With r2SCAN+D4, we obtain for AlRe$_{2}$ in I4/mmm a volume of 14.1 Å³/atom.

Calculations on HgBaSe$_{2}$ in Pmc2$_{1}$ with r2SCAN+D4 yield a volume of 31.4 Å³/atom. When HgBaSe2 (Pmc21) is measured, the volume is 30.76 Å³/atom (153 K, diffraction).

With HSE06+D3, we obtain for RbSb in P2$_{1}$2$_{1}$2$_{1}$ a volume of 39.2 Å³/atom. When RbSb (P212121) is measured, the volume is 42.17 Å³/atom (diffraction).

With vdW-DF3-opt2, we obtain for CsCl-type caesium auride a volume of 37.4 Å³/atom. Experiment gives CsAu (Pm-3m) a volume of 38.60 Å³/atom (293 K, diffraction).

With r2SCAN+rVV10, we obtain for uranium tetraboride in P4/mbm a volume of 10.0 Å³/atom. Measurements on it find a volume of 9.97 Å³/atom (diffraction).

Calculations on PdH in Fm-3m with AM05 yield a volume of 8.4 Å³/atom. As measured, it has a volume of 8.12 Å³/atom (diffraction).

With BEEF-vdW, we obtain for inverse spinel cobalt ferrite in Imma a volume of 10.6 Å³/atom.

With GGA-PBEsol, we obtain for CrF3 in R-3c a volume of 11.7 Å³/atom.